DFT results

monoclinic In₅N₂AsSb₂ (Cm) by PBEsol -> bulk elastic modulus 65 GPa
cubic MgZrIrAl (F4̄3m) by SG4 -> static ε_r 36.6
hexagonal TaC (P6̄2m), on the lattice of TaN by PBEsol -> DOS near E_F (about ±0.2 eV) 0.662 states/eV per atom
orthorhombic RbSr₂TaO₅ (Immm) by r²SCAN+D3(BJ)-ATM (remark: doubtful) -> hole effective mass (harmonic mean over directions) 2.778 m₀
triclinic ordered ScAl₀.₇₅In₀.₂₅O₃ (P1̄) by PBEsol -> atomic volume 9.9 Å³/atom
trigonal ordered Ga₀.₇₅Al₀.₂₅As₀.₅Sb₀.₅ (P3m1), -1% biaxial strain in the (11-20) plane by optPBE-vdW -> atomic volume 26.7 Å³/atom
MgCd3Se4 (R3m) by PBEsol (remark: doubtful) -> static ε_r 10.1
tetragonal Au₂In₂BiSb (P4̄m2), +3% biaxial strain in the (001) plane by PBEsol (remark: doubtful) -> E_strained − E_unstrained 13.93 meV per atom
Cd4Zn4S5Se3 (P3m1) by PBEsol -> elastic Debye temperature θ_D 243.4 K
ZnAs2 (I4122) by SCAN -> atomic volume 21.1 Å³/atom; vs observed: ZnAs2 (P21/c): volume 23.29 Å³/atom (diffraction)
CsBr (R3m) by MS2 -> calculated bandgap energy 4.84 eV; vs observed: CsBr (Pm-3m): band gap 7.3 eV
trigonal ordered CdS₀.₈Te₀.₂ (P3m1) by Stillinger-Weber (force field) -> bulk elastic modulus 58 GPa
hexagonal PbTe (P6₃/mmc) by LDA (remark: without LO-TO splitting) -> ω_max(Γ) 111 1/cm; vs observed: PbTe (Fm-3m): highest zone-centre phonon 31.7 cm⁻¹ (a transverse optical mode, at 300 K)
γ-P₃N₅, -2% uniaxial strain along [100] by PET-MAD-S 1.6 (machine-learned potential) -> E_strained − E_unstrained 10.12 meV per atom, stress along the uniaxial loading direction (positive for tension) -17.64 GPa
rhombohedral Sc₄Te₃ (R3̄m) by rVV10 -> calculated bandgap energy 0.00 eV
rhombohedral YCuOS (R3̄m) by HSE06 -> calculated lowest direct bandgap 2.904 eV, hole effective mass (harmonic mean over directions) 0.765 m₀
orthorhombic Bi₄O₄TeS (Cmmm) by HSE06 -> calculated lowest direct bandgap 1.825 eV
tetragonal ZrIr₂Zn (P4/mmm), +1.5% biaxial strain in the (110) plane by r2SCAN -> a-axis length 4.181 Å, unit cell dimension c 3.618 Å, calculated density 14.21 g cm⁻³, average distance from each atom to its closest neighbor 2.764 Å, shortest bond length from Zr to its first coordination sphere 2.764 Å, first-shell Zr bond distance (max.) 2.994 Å
Mg2NiCu3 (R-3m) by WC -> calculated bandgap energy 0.00 eV
hexagonal MoP, +1.2% shear strain between [11-20] and [0001] by optB88-vdW -> DOS near E_F (about ±0.2 eV) 0.414 states/eV per atom, avg. Fermi velocity v_F 5.896 10⁵ m/s, E_strained − E_unstrained 1.021 meV per atom, shear stress component 1.853 GPa
trigonal ordered In₀.₅Al₀.₅P₀.₅As₀.₅ (P3m1), -3% uniaxial strain along [1-100] by r2SCAN -> strain averaged over the two transverse directions 0.784 %
rhombohedral ordered In₀.₅Ga₀.₅As₀.₇₅Sb₀.₂₅ (R3m) by PET-OMAD-S (machine-learned potential) (remark: without LO-TO splitting) -> ω_max(Γ) 243 1/cm
rhombohedral BaGa (R3̄m), +3% uniaxial strain along [11-20] by r2SCAN -> E_strained − E_unstrained 5.468 meV per atom, stress along the uniaxial loading direction (positive for tension) 1.508 GPa
orthorhombic Sr₄Ir₂Pt₂C₃N (Fmmm) by r2SCAN -> DOS near E_F (about ±0.4 eV) 0.330 states/eV per atom, highest zone-center phonon frequency of the computed cell 927.7 1/cm
BaSi6N8O (Imm2), -2.4% biaxial strain in the (001) plane by PBEsol -> frequency of the lowest Γ-point optical mode (negative values denote imaginary frequencies) 72.28 1/cm, average ε_∞ 4.305, static refractive index n(0) averaged over directions 2.075
tetragonal CaSn₂Sb (P4/mmm), -1.5% biaxial strain in the (001) plane by r2SCAN -> atomic volume 26.6 Å³/atom
rhombohedral B₂AsSb (R3m), +3% uniaxial strain along [1-100], other dimensions held by SOGGA -> E_strained − E_unstrained 10.95 meV per atom, stress along the uniaxial loading direction (positive for tension) 7.332 GPa
rhombohedral Sc₅N₄ (R3̄m) by vdW-DF3-opt1 -> atomic volume 12.7 Å³/atom
SnInAsSe (P3m1) by r²SCAN+D3(BJ) -> a-axis length 4.058 Å, unit cell dimension c 8.194 Å, calculated density 5.505 g cm⁻³, average distance from each atom to its closest neighbor 2.643 Å
rhombohedral InB₄P₅ (R3m) by TM -> atomic volume 13.6 Å³/atom
orthorhombic AlB₄N₅ (Imm2) by PET-OMat-S (machine-learned potential) -> atomic volume 6.8 Å³/atom
tetragonal MgGa₂SiN₄ (I4̄2m), +3% biaxial strain in the (001) plane, other dimensions held by HSE06 -> calculated bandgap energy 3.64 eV